Computed values

tetragonal CuSrO2, +4.5% shear strain between [110] and [001] / vdW-DF-cx (remark: without LO-TO splitting) / highest Γ-point phonon frequency 515 cm⁻¹ [measured: unstrained CuSrO2 (Cmcm): highest zone-centre phonon 580 cm⁻¹ (single crystal, polarized far-infrared reflectivity fit)]
CuBC4N4 [P-43m], -1.5% uniaxial strain along [001] / r²SCAN+D4 (remark: without LO-TO splitting) / highest Γ-point phonon frequency 2330 cm⁻¹
ordered Cs0.5Rb0.5CdP [No. 99], -1.6% biaxial strain in the (001) plane / r²SCAN+D4+SOC / E_strained − E_unstrained 3.009 meV/atom / mean in-plane stress (negative in compression) -1.089 GPa
AlBN2 [No. 160], at 20 GPa / hybrid DFT (HSE06) / calculated band gap 4.15 eV
Ga4HgP4Se [No. 160], -0.75% biaxial strain in the (0001) plane / hybrid DFT (HSE06) / calculated lowest direct bandgap 1.657 eV / E_strained − E_unstrained 1.309 meV/atom / mean in-plane stress (negative in compression) -1.299 GPa
Mo4TiNb2 [No. 160] / DFT (PBEsol) / D(E) averaged from about 0.2 eV below to about 0.2 eV above EF 0.748 states/eV per atom / arithmetic mean of the Voigt and Reuss shear moduli 77.69 GPa / aggregate Young's modulus Y (VRH) 208.9 GPa / elastic modulus C11 317.2 GPa / elastic modulus C12 175.4 GPa / elastic modulus C13 181.3 GPa
Ca5B3O9F [No. 8], -0.75% uniaxial strain along [010] / DFT (r2SCAN) / static dielectric constant 10.4
ScCu2O4 [I41/a] / DFT (r2SCAN) / unit-cell parameter a 5.430 Å / c 9.354 Å / mass per unit volume 5.684 g/cm³ / ⟨dNN⟩ 1.911 Å / mean interatomic distance between scandium and its 8 nearest neighbouring atoms 2.249 Å
CoMnAs4 [No. 10] / MACE-MPA-0 (machine-learned potential) / ω_max(Γ) of the simulation cell 260.2 cm⁻¹
InSc2Te [No. 160] / MACE-MPA-0 (machine-learned potential) (remark: without LO-TO splitting) / highest Γ-point phonon frequency 195 cm⁻¹
GaHf2Si3 [No. 166] / DFT (r2SCAN) / D(E) averaged from about 0.2 eV below to about 0.2 eV above EF 0.466 states/eV per atom / unscreened plasma energy averaged over polarisation directions 5.459 eV / free-carrier plasma energy in the ab plane 5.749 eV / intraband plasma frequency ωp (E ∥ c) 4.827 eV / directionally averaged resistivity–mean free path product 10.88 10⁻¹⁶ Ω m² / basal-plane resistivity scaling figure of merit (ρ0λ) 9.986 10⁻¹⁶ Ω m²
BiAgCd [No. 186] / DFT (PBEsol) / lowest q = 0 optical phonon frequency ν_opt (minus sign if imaginary) 36.34 cm⁻¹
Eu2FeH6 [Fm-3m] / PBEsol+U / net spin moment 1.56 μB/atom
MnNa3H6 [No. 148] / B3PW91 / largest atomic spin magnetic moment 2.104 μ_B
V3Ta2TiC3 [No. 156] / DFT (LDA) / V/N 11.7 Å³/atom
SrLa3Al8 [P3m1] / DFT (r2SCAN) / unit-cell parameter a 5.781 Å / c 9.421 Å / mass per unit volume 4.386 g/cm³ / ⟨dNN⟩ 3.015 Å
MoNaCl6 [No. 148], +2% uniaxial strain along [0001] / DFT (PBEsol) / calculated band gap 0.00 eV
BaSr5SPo3Te2 [Cm] / DFT (PBEsol) / reciprocal of the direction-averaged inverse hole effective mass 0.321 mₑ / arithmetic mean of the Voigt and Reuss shear moduli 20.90 GPa / aggregate Young's modulus Y (VRH) 52.26 GPa / VRH Poisson's ratio 0.250 / polycrystalline longitudinal elastic wave velocity vl 3.330 km s⁻¹
Ga5B2As4Sb3 [No. 160] / SevenNet-l3i5 (machine-learned potential) / arithmetic mean of the Voigt and Reuss shear moduli 20.87 GPa / aggregate Young's modulus Y (VRH) 56.48 GPa / elastic modulus C11 89.27 GPa / elastic modulus C12 52.47 GPa / elastic modulus C13 44.68 GPa / elastic modulus C33 116.1 GPa
β-cristobalite silicon dioxide [No. 122] / optB88-vdW (remark: without LO-TO splitting) / highest Γ-point phonon frequency 1071 cm⁻¹ [measured: SiO2 (P42/mnm): highest zone-centre phonon 966.2 cm⁻¹ (Raman)]
Ir2CaSiGe [No. 107] / DFT (PBEsol) (remark: without LO-TO splitting) / highest Γ-point phonon frequency 413 cm⁻¹
NbRuMo2 [P4/mmm] / DFT (r2SCAN) / basal-plane resistivity scaling figure of merit (ρ0λ) 7.473 10⁻¹⁶ Ω m² / ρλ along the c-axis 6.475 10⁻¹⁶ Ω m²
copper metasilicate [No. 51], +0.5% biaxial strain in the (001) plane / r²SCAN+rVV10 (remark: not the ground state) / largest atomic spin magnetic moment 0.696 μ_B
CdAgLaSb2 [No. 156] / DFT (r2SCAN) / mass per unit volume 6.966 g/cm³ / ⟨dNN⟩ 2.924 Å / unit-cell parameter a 4.690 Å / c 7.542 Å / mean distance between the antimony site and the 7 closest atoms 3.050 Å